Compound, Symmetry, System, Functional, V/N [Å³/atom], experiment
Sn4PbSi3, R3m, -, BEEF-vdW, 31, -
AlInZr₂, P4/mmm, "(100) biaxial strain, ε = -1%", HISS, 20, -
Ti3Mo, Immm, -, r2SCAN, 17, -
SnPdCa, P4/nmm, -, LDA, 23, -
PdAuSn, F-43m, -, PBEsol, 20, -
Ga₂Ni₃Ge, P3̄m1, -, LDA, 12, -
ZnMgO₂, P4̄m2, pressurized to 1.5 GPa, rigid-ion Morse (force field), 12, -
C15 Cr₂Ti, -, "(001) biaxial strain, ε = -1.5%", r2SCAN, 13, unstrained Cr2Ti (P63/mmc): volume 14.05 Å³/atom (diffraction)
ZrIn3, I4/mmm, +2.4% biaxial strain in the (001) plane, r2SCAN, 23, -
zincblende CdTe, F4̄3m, uniaxially strained by +0.8% along [110], PBEsol+D3, 34, unstrained CdTe (F-43m): volume 34.01 Å³/atom (diffraction)
Sc₂TeSe, P6₃/mmc, -, PBEsol, 22, -
A15 SnV₃, Pm3̄n, uniaxially strained by -1.5% along [110], HSE06, 15, unstrained SnV3 (Pm-3n): volume 15.44 Å³/atom (diffraction)
Ti₃Zr₃Te₄, Amm2, -, r2SCAN+D3(BJ), 24, -
Ta₃ZrC₄, Pm3̄m, -, HSE06, 11, -
Al₃PdHf₂, R3̄m, -, r2SCAN, 17, -
chalcopyrite CdGeP₂, I4̄2d, "(110) biaxial strain, ε = -3%", r2SCAN, 22, unstrained CdGeP2 (I-42d): volume 22.15 Å³/atom (diffraction)